DFT results

## Sb$_2$Te$_2$S (space group Pnma, orthorhombic)
r2SCAN+rVV10 results
volume: 32 Å³ per atom

## Rb$_2$KSnF$_8$ (space group P2/m, monoclinic)
r2SCAN meta-GGA results
volume: 19 Å³ per atom

## Y$_2$ScPdGa$_3$Ge$_2$ (space group Amm2, orthorhombic)
r2SCAN meta-GGA results
volume: 19 Å³ per atom

## IrGe2 (space group Fm-3m)
r2SCAN meta-GGA results
volume: 17 Å³ per atom

## Zr$_4$Rh (space group I4/m, tetragonal)
r2SCAN meta-GGA results
volume: 21 Å³ per atom

## TiNbMo$_2$ (space group Fm$\bar{3}$m, cubic)
r2SCAN meta-GGA results
volume: 16 Å³ per atom

## LiPbPuO$_5$ (space group C2/c, monoclinic)
r2SCAN+U results
volume: 15 Å³ per atom

## LuH$_2$Br (space group R$\bar{3}$m, rhombohedral)
r2SCAN+rVV10 results
volume: 14 Å³ per atom

## La$_3$Mg$_2$Co$_2$ (space group C2/m, monoclinic)
r2SCAN meta-GGA results
volume: 27 Å³ per atom

## Na$_3$Pd$_3$IrO$_8$ (space group C2/m, monoclinic)
r2SCAN meta-GGA results
volume: 13 Å³ per atom

## ordered Hf$_{0.5}$Ti$_{0.5}$Ru (space group Fm$\bar{3}$m, cubic)
r2SCAN meta-GGA results
volume: 16 Å³ per atom

## C$_{11}$H$_{18}$BNO$_5$ (space group P2$_1$, monoclinic)
r2SCAN+rVV10 results
volume: 8 Å³ per atom

## CaSc$_4$Ir$_5$ (space group P4/mmm, tetragonal)
r2SCAN meta-GGA results
volume: 17 Å³ per atom

## Ag2Ga2Sn (space group P4/mbm)
r2SCAN meta-GGA results
volume: 20 Å³ per atom

## La9InAl2 (space group P4/mmm)
r2SCAN meta-GGA results
volume: 32 Å³ per atom

## C$_{10}$H$_7$NS (space group P$\bar{1}$, triclinic)
r2SCAN+rVV10 results
volume: 11 Å³ per atom
experimental value: volume 11.19 Å³/atom (100 K, diffraction)